Simulation summary

| crystal | symmetry | system | method | remark | result | experimental value |
|---|---|---|---|---|---|---|
| KAlTe2 | No. 140 | - | PBEsol | without LO-TO splitting | top zone-centre optical mode 337 cm^-1 | - |
| ordered Si0.125Ge0.875 | No. 115 | -1% uniaxial strain along [110] | HSE06 | - | min. optical phonon freq. at Γ (imag. as negative) 74.90 cm^-1 | - |
| RbK4AuAs2 | No. 166 | - | PBEsol | doubtful | relative permittivity εr (electronic contribution, averaged over directions) 6.688; isotropically averaged refractive index n(λ → ∞) 2.586 | - |
| zirconium ditelluride | No. 166 | +1.2% uniaxial strain along [11-20] | r2SCAN+D3(BJ) | - | density of states within about 0.2 eV of the Fermi energy 0.198 states/eV per atom; ⟨vF⟩ 4.186 10⁵ m/s; total energy per atom referenced to zero strain 0.980 meV per atom; uniaxial stress σ (positive in tension) 0.834 GPa | - |
| Y3Zn2Si | P4/mmm | on the lattice of Y3Zn2Ga | PBEsol | without LO-TO splitting | top zone-centre optical mode 250 cm^-1 | - |
| PbMg2ZnSe4 | No. 6 | on the lattice of PbCd2ZnSe4 | r²SCAN | - | min. optical phonon freq. at Γ (imag. as negative) 32.07 cm^-1 | - |
| ZrPt2In | No. 225 | - | r²SCAN | - | E_f -0.92 eV per atom | - |
| dibarium nitride | No. 129 | on the lattice of Ba2O | PBEsol+D3(BJ) | - | calculated bandgap 0.00 eV | unstrained Ba2N (R-3m): band gap 0 eV (metallic, no gap) |